Simulation summary

Within r2SCAN, ordered Sc$_{0.6}$Al$_{0.4}$N [Immm] is found to have a volume of 10.2 Å³ per atom.
ordered Ta$_{0.5}$Nb$_{0.5}$Mn [P4/mmm] was studied in BEEF-vdW, where its volume equals 14.4 Å³ per atom.
Within SevenNet-l3i5+D3(BJ) (machine-learned potential), SrPtAs$_{2}$O$_{8}$ [C2/m] is found to have a volume of 13.9 Å³ per atom.
Sr$_{2}$GaNbO$_{6}$ [I4/m] was studied in PET-OMAD-S (machine-learned potential), where its volume equals 12.2 Å³ per atom.
Within r2SCAN+SOC, Li$_{3}$BiS$_{4}$ [I-42m] is found to have a volume of 22.4 Å³ per atom.
Within r2SCAN+SOC, AgAuSn8 [C222] is found to have a volume of 25.6 Å³ per atom.
Within PBEsol, NiSiO$_{3}$ [R-3] is found to have a volume of 8.7 Å³ per atom.
In the lab, unstrained Mg2PN3 (Cmc21) shows a volume of 10.87 Å³/atom (diffraction). Within SCAN+rVV10, wurtzite-derived Mg$_{2}$PN$_{3}$ (uniaxial [001] strain of +0.5%) is found to have a volume of 10.7 Å³ per atom.